formula & symmetry & method & remark & result & experimental value \\
\hline
SnZrS₄ & P-4m2, tetragonal & PBE & doubtful: it includes the strain energy of another functional's geometry & ΔH_f -0.76 eV atom⁻¹ & - \\
MoCrN₂ & P-3m1, trigonal & PBEsol & - & DOS within ~0.2 eV of E_F 0.647 states/eV per atom & - \\
Fe₆LiGe₃Si & R3m, rhombohedral & MACE-MPA-0 (machine-learned potential) & without LO-TO splitting & top zone-centre optical mode 462 cm⁻¹ & - \\
galena (lead monosulfide) & Fm-3m, cubic & LDA & - & V/N 24.5 Å³ per atom & volume = 26.06 Å³/atom (250 K, diffraction) \\